## Al12CuRu (Amm2), at 2.5 GPa
r2SCAN results
remark: without LO-TO splitting
maximum zone-center phonon frequency (no LO-TO splitting): 452 cm⁻¹

## wurtzite GaN
PBEsol results
remark: without LO-TO splitting
maximum zone-center phonon frequency (no LO-TO splitting): 677 cm⁻¹
observed: highest zone-centre phonon 692 cm⁻¹ (300 K, inelastic x-ray scattering)

## GeTe, sheet, +0.5% biaxial strain in its plane
PBEsol results
remark: without LO-TO splitting
maximum zone-center phonon frequency (no LO-TO splitting): 197 cm⁻¹

## NbSi4TiW2 (Pmm2)
PET-OMat-S (machine-learned potential) results
remark: without LO-TO splitting
maximum zone-center phonon frequency (no LO-TO splitting): 414 cm⁻¹

## AgCs2F6Na (Fm-3m)
PET-MAD-S 1.6 (machine-learned potential) results
remark: without LO-TO splitting
maximum zone-center phonon frequency (no LO-TO splitting): 407 cm⁻¹

## PtRh (R-3m)
PBEsol results
remark: without LO-TO splitting
maximum zone-center phonon frequency (no LO-TO splitting): 233 cm⁻¹

## Ga4Na (I4/mmm)
MACE-MPA-0 (machine-learned potential) results
remark: without LO-TO splitting
maximum zone-center phonon frequency (no LO-TO splitting): 218 cm⁻¹

## Bi2O2Se (I4/mmm), -1.5% uniaxial strain along [001]
PBEsol results
remark: without LO-TO splitting
maximum zone-center phonon frequency (no LO-TO splitting): 442 cm⁻¹

## zircon-type O4PY
PET-MAD-S 1.6 (machine-learned potential) results
remark: without LO-TO splitting
maximum zone-center phonon frequency (no LO-TO splitting): 1016 cm⁻¹
observed: highest zone-centre phonon 1058 cm⁻¹ (Raman)

## AsBInP (Pmm2)
PET-OMat-S (machine-learned potential) results
remark: without LO-TO splitting
maximum zone-center phonon frequency (no LO-TO splitting): 579 cm⁻¹

## NbO10TaV2 (P4)
SevenNet-0 (machine-learned potential) results
remark: without LO-TO splitting
maximum zone-center phonon frequency (no LO-TO splitting): 943 cm⁻¹

## zinc-blende GaSb (F-43m)
revPBE+D3(BJ) results
remark: without LO-TO splitting
maximum zone-center phonon frequency (no LO-TO splitting): 230 cm⁻¹
observed: highest zone-centre phonon 225.6 cm⁻¹ (zinc blende, Raman scattering)